crystal	space group	system	functional	result	measured
orthorhombic Ba₂Co₂O₅	Ama2	-	r2SCAN+U	largest atomic moment 2.71 μB; magnetisation 0.00 T; lead of parallel spins over the best other order -97 meV per magnetic atom	-
orthorhombic SnS	Pnma	-	r2SCAN	electronic permittivity by r2SCAN 11.13	electronic permittivity 19 (single crystal, along b, 300 K, oscillator fit to polarised far-infrared reflectivity)
NaNbN2	P63/mmc	-	the RPA on formation and cohesion (on PBEsol's orbitals)	formation energy by the RPA -0.80 eV per atom	-
orthorhombic GaS	Pnnm	-	r2SCAN	net moment 0.0 μB per atom	-
Ba3Al2O5Br2	I4/mmm	-	r2SCAN0	energy of formation -3.0 eV per atom	-
orthorhombic Zr₂NiZnB₂	Amm2	-	r2SCAN	net moment 0.0 μB per atom	-
rhombohedral LiAl(CO₃)₂	R3̄	-	r2SCAN+rVV10	density 3.00 g/cm³; energy above competing phases -65 meV/atom; cohesive energy 5.93 eV/atom	-
trigonal CsBePO₄	P3̄m1	-	r2SCAN	volume 14 Å³ per atom	CsBePO4 (Pnma): volume 14.15 Å³/atom (diffraction)
orthorhombic ThTaB₄	Cmmm	-	r2SCAN	theoretical band gap 0.0 eV	-
tetragonal Li₂BaMn₂As₃	P4̄m2	-	r2SCAN	theoretical band gap 0.0 eV	-
tetragonal Ta₃Os₂C₃	I4/mmm	spin-unpolarized	r2SCAN	shear modulus 204 GPa; Young's modulus 510 GPa	-
monoclinic CoMn₇O₁₂	C2/c	-	r2SCAN+U	largest atomic moment 3.41 μB; magnetisation 1.67 T; lead of parallel spins over the best other order 1 meV per magnetic atom	-
MnB2O4	Ama2	-	r2SCAN+U	largest atomic moment 4.18 μB; magnetisation 0.00 T; lead of parallel spins over the best other order -7.1 meV per magnetic atom	-
cubic BaPt	Pm3̄m	-	PBE	energy of formation -0.7 eV per atom	-
Mg2Zr5O12	P1	-	PBE	net moment 0.0 μB per atom	-
monoclinic K₂Ag₂SiTe₄	P2/c	-	HSE06	theoretical band gap 1.9 eV	-